Calculated properties

GGA-PBE predicts that the zirconium titanium oxide ZrTiO₄ (#115) (remark: doubtful: it includes the strain energy of another functional's geometry) has an energy of formation of -3.1 eV/atom. Measurements on ZrTiO4 (Pbcn) find a formation enthalpy of -2024.1 kJ/mol (298 K). r²SCAN predicts that B1 SiC (remark: doubtful: it includes the strain energy of another functional's geometry) has an energy of formation of 0.5 eV/atom. As measured, SiC (phase not stated) has a formation enthalpy of -65.3 kJ/mol (298 K). rigid-ion Morse (force field) gives BaTiO3 (Amm2) (-1.2% biaxial strain in the (001) plane) (remark: doubtful) an energy relative to the unstrained cell of 4.118 meV/atom and a mean in-plane stress, positive in tension of -4.367 GPa. GGA-PBE gives the indium aluminum antimonide InAlSb₂ (#8) a shortest distance from In to its first shell of neighbours of 2.966 Å and a longest distance from In to its first shell of neighbours of 3.800 Å. rev-vdW-DF2 gives the cadmium copper oxide CdCuO₂ (#123) a density of 7.385 g/cm³, a mean distance to the nearest neighbour of 2.071 Å, a lattice constant a of 3.864 Å, a lattice constant c of 3.131 Å and a mean distance from the Cu site to its 4 nearest neighbours of 1.932 Å. DFT-LDA predicts that the zirconium tin sulfide ZrSnS₄ (#164) (remark: doubtful: it includes the strain energy of another functional's geometry) has an energy of formation of -1.1 eV/atom. GGA-PBEsol predicts that Nb₂Zr₄C₃N₃ (#164) has a density of states within about 0.4 eV of the Fermi level of 0.296 states/eV per atom. GGA-PBE predicts that the strontium calcium platinum oxide SrCaPt₃O₈ (#160) (-1.6% axial strain in the [11-20] direction) has a hole mass (harmonic mean over directions) of 2.732 m_e, an energy relative to the unstrained cell of 1.780 meV/atom and a uniaxial stress, positive in tension of -2.408 GPa. MACE-MPA-0 (machine-learned potential) gives the indium gallium aluminum selenide In₂GaAlSe₆ (#187) a shear modulus (Hill average) of 13.57 GPa, a Young's modulus (Hill average) of 37.76 GPa, an elastic constant C11 of 77.78 GPa, an elastic constant C12 of 68.37 GPa, an elastic constant C13 of 32.44 GPa and an elastic constant C33 of 97.71 GPa. PET-OMat-S (machine-learned potential) gives the Co-Ni compound Co₇Ni (#25) a lowest optical phonon at the zone centre (negative if imaginary) of 135.8 cm⁻¹. r²SCAN+D3(BJ) predicts that the tantalum molybdenum sulfide TaMo₃S₈ (#44) has a longest distance from Ta to its first shell of neighbours of 2.444 Å. SevenNet-l3i5 (machine-learned potential) predicts that the zirconium sulfide ZrS (#129) (biaxial ε_∥ = -1.5%, (001) plane) has a volume of 18 Å³/atom. In the lab, unstrained ZrS (P4/nmm) shows a volume of 19.88 Å³/atom (diffraction).